Within GGA-PBEsol, a (100) slab of strontium palladium silver arsenide SrPdAgAs₂ (space group P4/nmm) (6.6-Å-thick slab) is found to have a calculated band-gap energy of 0.00 eV.
A (110) slab of chromium titanium zirconium nitride CrTiZrN₃ (space group I4mm) (6.5-Å-thick slab) was studied in GGA-PBEsol, where its calculated band-gap energy equals 0.00 eV.
Within GGA-PBEsol, a (110) slab of intermetallic Ti₃Co₂Cu (space group P4/mmm) (4.2-Å-thick slab) is found to have a calculated band-gap energy of 0.00 eV.
Within HSE, the (100) surface of FeAsO4 (space group Pmn21) (5.8 Å film) (remark: not the ground state) is found to have a calculated band-gap energy of 3.06 eV.
Within HSE, intermetallic Nb₂TaW₆ (space group C2/m) is found to have a calculated band-gap energy of 0.00 eV.
An ultrathin sheet of TaWS₃Se (space group Pm) (N = 3 layers) was studied in r²SCAN+D3(BJ), where its calculated band-gap energy equals 0.00 eV.
Within PBEsol+D3(BJ), the (11-20) surface of CdAlAsSe (space group R3m) (6.2 Å film) is found to have a calculated band-gap energy of 1.11 eV.
A (100) slab of marcasite-type NiSe₂ (12.1-Å-thick slab) was studied in HSE, where its calculated band-gap energy equals 0.00 eV.
The (010) surface of SrZnSn2 (space group P21/m) (9.0 Å film) was studied in r²SCAN, where its calculated band-gap energy equals 0.00 eV.
IrNiAg5 (space group Cm) was studied in GGA-PBEsol, where its calculated band-gap energy equals 0.00 eV.
A (110) slab of sodium lithium antimonide NaLi₂Sb (space group Fm3̄m) (21.5-Å-thick slab) was studied in HISS+SOC, where its calculated band-gap energy equals 1.43 eV.
intermetallic WPt₅Zn₄ (space group P4/mmm) was studied in HSE, where its calculated band-gap energy equals 0.00 eV.
A (101̄0) slab of intermetallic Pd₂InGa (space group P6₃/mmc) (10.8-Å-thick slab) was studied in optPBE-vdW, where its calculated band-gap energy equals 0.00 eV.
Within GGA-PBEsol, a (100) slab of copper indium iron selenide Cu₂InFeSe₄ (space group I4̄2m) (11.3-Å-thick slab) is found to have a calculated band-gap energy of 0.00 eV.
Within HSE, Rb₂CdSbH (space group P2₁/m) is found to have a calculated band-gap energy of 2.04 eV.
Within rVV10, AuBe5-type UPt₅ is found to have a calculated band-gap energy of 0.00 eV. As measured, it has a band gap of 0 eV (AuBe5 type, C15b, a metal, no gap).
Within r²SCAN, a (112̄0) slab of hafnium rhodium sulfide Hf₃RhS₆ (space group R3̄) (9.1-Å-thick slab) is found to have a calculated band-gap energy of 0.00 eV.
the hafnium zirconium titanium selenide HfZrTiSe₆ (space group P312) was studied in HSE06+D3, where its calculated band-gap energy equals 0.69 eV.
Within r²SCAN, a (110) slab of sodium bismuth oxide Na₃BiO₄ (space group P2/c) (8.5-Å-thick slab) (remark: doubtful: the gap is so narrow that the bands may be crossed or inverted) is found to have a calculated band-gap energy of 0.04 eV. Experimentally, bulk Na3BiO4 (monoclinic, P2/c) has a band gap of 2.61 eV (powder).
Within HSE, a (001) slab of cobalt selenide Co₅Se₈ (space group F4̄3m) (14.5-Å-thick slab) is found to have a calculated band-gap energy of 0.00 eV.
Within r²SCAN, a (0001) slab of rubidium molybdenum selenide RbMo₃Se₃ (space group P6₃/m) (8.9-Å-thick slab) is found to have a calculated band-gap energy of 0.35 eV.
Within r²SCAN, a (112̄0) slab of strontium platinum tungsten oxide SrPtWO₆ (space group P312) (10.5-Å-thick slab) (remark: doubtful: a missing or small moment may come from starting with too little spin, or none) is found to have a calculated band-gap energy of 0.24 eV.
Within GW (G0W0 from r²SCAN), an ultrathin sheet of CoFCl (space group P2₁/m) (1 monolayer) is found to have a calculated band-gap energy of 5.04 eV.
the titanium tantalum aluminum nitride TiTaAlN (space group P6̄m2) was studied in GGA-PBEsol, where its calculated band-gap energy equals 0.00 eV.